Computed values

r²SCAN gives TiWB (Cmcm) (species: O2) an energy released on O2 uptake of 10.92 eV per molecule and an O2 uptake by weight in the first reaction step of 1.0 %.

the study of doping limits (r2SCAN, against HSE06's band edges) gives Y2CaTe4 (P2/m, no. 10) an n-type Fermi-level limit below E_C of -0.467 eV and a lowest Fermi level attainable by p-type doping, referenced to the VBM of 0.35 eV.

r²SCAN predicts that neutral V_Ta in Nb2Ta4C5 (C2/m, no. 12) has a ΔM_tot per vacancy of 0.00 μB.

r²SCAN gives In2ZnAg2S5 (110) (C2, no. 5) a surface energy per unit area of 0.44 J/m2.

In experiments on TiMnO3 (R-3), the density is 4.603 g/cm³ (pyrophanite (ilmenite type), from unit cell). r²SCAN predicts that pyrophanite (TiMnO3) (R-3, no. 148) has a D_calc of 4.66 g/cm³, a formation energy with respect to competing phases of -34 meV atom⁻¹ and a cohesive energy of 6.11 eV/atom.

r²SCAN gives the (011) surface of Sm2Ta3O8S2 (Pnnm) a surface energy per unit area of 1.01 J/m2.

HSE06 gives Ga4In2O9 (C2/m, no. 12) a calculated minimum direct band gap of 3.62 eV.

r²SCAN predicts that Sn5InNiY2 (Amm2, no. 38) has a B_0 of 69 GPa.

r²SCAN predicts that Mg2Ge3O8 (P4332) has an enthalpy of formation of -2.18 eV/atom.

Measurements on Bi4O7 (P-1) find a band gap of 1.89 eV (optical gap quoted from earlier work). G₀W₀@r2SCAN gives Bi4O7 (P-1) (against: water) a calculated G₀W₀ quasiparticle band gap of 2.38 eV.

r²SCAN predicts that Ni3Ca (10-11) (R-3m, no. 166) has a work function of 2.87 eV.

r2SCAN+rVV10 predicts that ScGdO3 (121) (Pnma, no. 62) has an ionization energy of 6.35 eV.

r²SCAN predicts that CoTbC (101) (P4_2/mmc, no. 131) has a surface energy per unit area of 1.85 J/m2.

the study of doping limits (r2SCAN+rVV10, against HSE06's band edges) predicts that CsSbSe2 (P21/c) has an n-type Fermi-level limit below E_C of 0.30 eV.

a fit to the RPA's screening (on r2SCAN's bands) gives NaGaP (C2/m) a screening wavenumber of 1.14 Å⁻¹.

HSE06 with spin-orbit coupling where it matters, at 300 K predicts that PtZnNd2O6 (P2_1/c, no. 14) (remark: without spin-orbit coupling) has a HSE06 electron DOS mass of 1.94 m0.

r2SCAN+D4 predicts that GeSb4S7 (P-3m1, no. 164) has a D_calc of 4.58 g/cm³ and a formation energy with respect to competing phases of 92 meV atom⁻¹.

Experiment gives SiTe (amorphous) an optical gap of 1.24 eV (mobility edge to mobility edge transition, pump-probe reflectivity). HSE06 gives SiTe (R-3m) a calculated electronic band gap of 0.00 eV.

r²SCAN predicts that Zr2V2N3 (C2/m) has a volume of 11.6 Å³/atom.

the study of doping limits (r2SCAN, against HSE06's band edges) predicts that SrLi2GeS4 (I-42m, no. 121) has an n-type Fermi-level limit below E_C of 0.69 eV.

r²SCAN predicts that SrNb4O6 (P4/mmm) has an enthalpy of formation of -2.64 eV/atom.

r²SCAN predicts that GaCd2CuSe4 (I-42m, no. 121) has a shear elastic modulus of 21 GPa and an elastic modulus of 56 GPa.

r²SCAN gives MoW7 (01-15) (R-3m, no. 166) a work function of 4.27 eV.

r²SCAN predicts that Ti3Lu4O12 (P-1, no. 2) has a D_calc of 7.74 g/cm³, a formation energy with respect to competing phases of 16 meV atom⁻¹ and a cohesive energy of 7.08 eV/atom.